Simulation summary

When Rb$_2$ReCl$_6$ (Fm$\bar{3}$m) is calculated with evGW@r²SCAN, the E$_{onset}$ (α = 10 μm⁻¹) is 6.376 eV, the optical reflectance for 589 nm light is 7.024 %, the index of refraction n for 589 nm light is 1.721, the optical extinction coefficient at a wavelength of 589 nm is 0.000, the index of refraction n for 193 nm light is 2.474 and the optical extinction coefficient at a wavelength of 193 nm is 0.213. When ordered AuAl$_{0.5}$Ga$_{0.5}$O$_2$ (R$\bar{3}$m) (on the lattice of Ag2AlGaO4) is calculated with HSE12s, the elastic stiffness constant C$_{33}$ is 512.2 GPa, the elastic stiffness constant C$_{44}$ is 35.74 GPa, the ν$_H$ is 0.330, the polycrystalline longitudinal sound velocity is 5.408 km s⁻¹, the polycrystalline shear wave velocity is 2.727 km s⁻¹ and the Debye temperature from elastic constants is 404.8 K. We ran DFT (r2SCAN) on Zr$_6$CBi (R$\bar{3}$) (on the lattice of Zr6CSb) and found that its elastic stiffness constant C$_{33}$ is 198.9 GPa, its elastic stiffness constant C$_{44}$ is 55.05 GPa, its ν$_H$ is 0.287, its polycrystalline longitudinal sound velocity is 5.057 km s⁻¹, its polycrystalline shear wave velocity is 2.765 km s⁻¹ and its Debye temperature from elastic constants is 332.8 K. Experiment gives WN (phase not stated) a formation enthalpy of -24 kJ/mol. We ran SCAN on tungsten mononitride (P6$_3$mc) (remark: doubtful: it includes the strain energy of another functional's geometry) and found that its E$_f$ is 0.0 eV per atom. We ran MACE-MPA-0 (machine-learned potential) on Ba$_2$NiZn$_3$Si$_2$ (P3m1) (remark: without LO-TO splitting) and found that its top zone-centre optical mode is 288 cm⁻¹. When manganese tribromide (R$\bar{3}$) (spins ferromagnetic) is calculated with hybrid DFT (HSE06), the net spin moment is 1.0 μB per atom. We ran SevenNet-l3i5 (machine-learned potential) on MgFeSn$_2$O$_6$ (R3) and found that its elastic stiffness constant C$_{44}$ is 36.69 GPa, its ν$_H$ is 0.339, its polycrystalline longitudinal sound velocity is 5.854 km s⁻¹, its polycrystalline shear wave velocity is 2.886 km s⁻¹ and its Debye temperature from elastic constants is 422.1 K. We ran DFT (PBEsol) on PbLaPSe (R3m) (remark: doubtful) and found that its ε(0) is 27. We ran DFT (PBEsol) on Y3InS6 (Cmc21) (-0.75% uniaxial strain along [100]) and found that its volume per atom is 23 Å3/atom. We ran HSE06+D3 on Sn$_2$As$_2$Se$_5$ (P$\bar{3}$m1) (+4.5% shear strain between [1-100] and [0001]) and found that its computed band gap E$_g$ is 0.3 eV. When Ir$_3$Co$_4$ (R3m) (+1% uniaxial strain along [1-100]) is calculated with PET-OMat-S (machine-learned potential), the E$_{strain}$ is 1.538 meV atom⁻¹ and the σ (uniaxial, tension positive) is 3.764 GPa. When Cs$_2$TaOBr$_5$ (I4mm) (at 6 GPa) is calculated with hybrid DFT (HSE06), the ΔV/V is -24.79 %. When BaYCuS$_2$Te (Cmcm) (on the lattice of BaLaCuS2Te) is calculated with SCAN0, the computed lowest direct bandgap is 2.363 eV. In experiments on Mn2CoGe (F-43m) at ambient pressure, the saturation moment per atom is 0.7475 μB (polycrystal, 5 K, SQUID). We ran mBEEF on Mn2CoGe (F-43m) (at 16 GPa) (remark: doubtful) and found that its net spin moment is 0.8 μB per atom. We ran hybrid DFT (HSE06) on ScTaN2O (P4mm) (remark: doubtful) and found that its direction-averaged hole mass m$_h$ (harmonic mean) is 0.585 m₀. We ran PBEsol+SOC on FeNiAs (P-62m) and found that its net spin moment is 0.5 μB per atom.